When CeCo₂P₂ in I4/mmm is calculated with PBEsol (remark: doubtful), the electronic DOS in a window of about ±0.4 eV centered on the Fermi energy is 1.279 states/eV per atom and the Γ-point frequency of the computational cell's topmost phonon branch is 380.4 1/cm.

When Pd2CuZn6 in P-62m is calculated with PBEsol (remark: without LO-TO splitting), the highest optical phonon frequency at Γ is 210 1/cm.

When Cr2Mn3Al in P4/mmm (-1.5% biaxial strain in the (001) plane) is calculated with HSE06, the electronic DOS in a window of about ±0.2 eV centered on the Fermi energy is 0.250 states/eV per atom, the strain energy Es is 9.738 meV atom⁻¹ and the mean in-plane stress (negative in compression) is -9.398 GPa.

We ran LDA on Y₂AlInI₈ in P-1 (remark: doubtful: the gap is so narrow that the bands may be inverted) and found that its effective mass of electrons is 0.77 m_0.

We ran HSE06 on W₂STe₃ in Cm and found that its theoretical electronic band gap is 0.76 eV.

We ran PBEsol on InVO₄-V (-0.75% (100) biaxial strain) and found that its lowest optical phonon frequency at Γ (imaginary shown as negative) is 80.94 1/cm, its one-third of the trace of the high-frequency dielectric tensor is 6.898 and its polarization-averaged long-wavelength refractive index is 2.627.

When BaMnGe in P4/nmm (-2% (100) biaxial strain) is calculated with r2SCAN, the electronic DOS in a window of about ±0.2 eV centered on the Fermi energy is 0.564 states/eV per atom, the spin polarization near the Fermi level is 1.98 %, the maximum local spin moment is 4.123 μ_B, the strain energy Es is 4.113 meV atom⁻¹ and the mean in-plane stress (negative in compression) is -1.111 GPa. Measurements on unstrained BaMnGe (P4/nmm) find an ordered moment of 3.7 μB (powder, for Mn, neutron diffraction).

When Ni2Ge3O8 in C2/m is calculated with PBEsol (remark: doubtful), the effective mass of electrons is 3.76 m_0.

We ran r2SCAN on cotunnite-type PbBr2 in Pnma (at 6 GPa) (remark: without LO-TO splitting) and found that its highest optical phonon frequency at Γ is 164 1/cm.

We ran r2SCAN on NbW₄MoC₆ in P-6m2 and found that its theoretical electronic band gap is 0.00 eV.

When Sn2GeSi in R3m (-3% biaxial strain in the (0001) plane) is calculated with TASK, the theoretical smallest direct gap is 0.605 eV.

We ran r2SCAN on PbMnF6 in R-3m (remark: without LO-TO splitting) and found that its highest optical phonon frequency at Γ is 620 1/cm.

When Nb4TeSe in Imma is calculated with LDA, the electronic DOS in a window of about ±0.4 eV centered on the Fermi energy is 0.615 states/eV per atom.

When DyHBr2 in P63/mmc is calculated with MACE-MPA-0 (machine-learned potential) (remark: doubtful: it includes the strain energy of another functional's geometry), the formation enthalpy is -1.68 eV atom⁻¹.

We ran PBEsol on Au₃VS₂Te₂ in Cmm2 (remark: doubtful) and found that its static relative permittivity is 12.8.

We ran PBEsol on Pb₂Ge₃ in R3m and found that its theoretical electronic band gap is 0.00 eV.